CaPdGa (Pnma) / DFT-r2SCAN / volume 20.1 Å³/atom
rhombohedral TbZrNi2Sb2 (R3m) / DFT-r2SCAN / volume 20.1 Å³/atom
tetragonal CsK2BN2 (I4/mmm) / r²SCAN+rVV10 / volume 20.6 Å³/atom
TlGaO2 (R32) / DFT-r2SCAN / volume 15.6 Å³/atom
B33 HfPt (Cmcm) / DFT-PBE / volume 19.0 Å³/atom [measured: HfPt (Pm-3m): volume = 16.85 Å³/atom (diffraction)]
hexagonal GeSe (P63mc) / r²SCAN+rVV10 / volume 30.7 Å³/atom [measured: GeSe (Pnma): volume = 22.57 Å³/atom (diffraction)]
tetragonal Sr3Ga2O5I2 (I4/mmm) / r²SCAN+rVV10 / volume 18.2 Å³/atom
rhombohedral Rb4Au7Sn2 (R-3m) / DFT-PBE / volume 31.7 Å³/atom [measured: volume = 29.88 Å³/atom (diffraction)]
BaSc2Ti3Ru4 (P4/nmm), no spin / DFT-r2SCAN / volume 21.8 Å³/atom
tetragonal LiBiOCl2 (P4/nmm) / r²SCAN+rVV10 / volume 18.4 Å³/atom
tetragonal Li2SiF6 (P42/mnm) / DFT-r2SCAN / volume 9.5 Å³/atom
trigonal Y2Ge3Cl12 (P-3) / r²SCAN+D4 / volume 27.8 Å³/atom